Calculated properties

RbGaF$_{4}$ (space group Pmmn, #59)
functional: r2SCAN
crystal density: 4.37 g/cc
decomposition energy (negative if stable): -19 meV atom⁻¹
atomization energy per atom: 4.21 eV/atom

Mo$_{2}$SeCl$_{2}$ (space group Cmcm, #63)
functional: HSE06
calculated band gap: 1.55 eV

Na$_{2}$MoO$_{4}$ (space group C2/m, #12)
functional: PBEsol
net spin moment: 0.00 Bohr magnetons per atom

LiIrSn$_{4}$ (space group I4/mcm, #140)
functional: PBE
mean atomic volume: 21.4 Å³/atom
lab value: volume 20.35 Å³/atom (diffraction)